Calculated properties

Experimentally, unstrained PdCu (Pm-3m) has a band gap of 0 eV (metallic, no gap). At the HSE06 hybrid DFT level, PdCu (space group C2/m) (on the lattice of PdAu) shows a calculated band gap of 0.00 eV.
According to DFT-LDA, tetragonal ScPdCu (space group #107) has a calculated band gap of 0.00 eV.
According to DFT-LDA, tetragonal Mg2YAg3 (space group #123) has a calculated band gap of 0.00 eV.
According to DFT (PBEsol), cubic TiTa2Mo (space group #216) has a calculated band gap of 0.00 eV.
According to LMBJ, trigonal Sc2In3Ga3N8 (space group #156) has a calculated band gap of 1.63 eV.
When Mg0.5Zn0.5O (alloy) is measured, the band gap is 4.5 eV (film, metastable solid solution). At the evGW0@r2SCAN level, MgZnO2 (space group P4/mmm) (+0.5% uniaxial strain along [110]) shows a calculated band gap of 4.07 eV.
At the DFT-LDA level, Cd4PbTe5 (space group R3m) shows a calculated band gap of 0.68 eV.
According to B1WC, trigonal CdZn3Se3Te (space group #156) has a calculated band gap of 0.67 eV.
At the HISS level, Lu2GaAl2N5 (space group I-4m2) shows a calculated band gap of 3.66 eV.
At the DFT (PBEsol) level, tetragonal Ag2ZnSnTe4 (space group #82) (+2.25% biaxial strain parallel to (001), zero out-of-plane strain) shows a calculated band gap of 0.00 eV.
According to HSE06+D3, rhombohedral H3OBr (space group #160) has a calculated band gap of 5.74 eV.
At the HSE06 hybrid DFT level, Mg2AgAlSe4 (space group I-42m) (+0.8% biaxial strain in the (001) plane) shows a calculated band gap of 2.82 eV.